* Rb₂NaRhCl₆ [P-3m1, No. 164], (10-10) surface plane, 6.0 Å thick film: DFT (r2SCAN) calculated band-gap energy 2.15 eV
* PdNi₄S₈ [F-43m, No. 216]: hybrid DFT (HSE06) calculated band-gap energy 0.00 eV
* LaAgCu [C2/m, No. 12], (110) surface plane, 7.7 Å thick film: hybrid DFT (HSE06) calculated band-gap energy 0.00 eV
* alpha-uranyl oxide [P-3m1, No. 164], (10-10) surface plane, 16.3 Å thick film: hybrid DFT (HSE06) calculated band-gap energy 2.99 eV [experiment: UO3 (P-3m1): band gap = 2.26 eV (film, UV-vis spectroscopy)]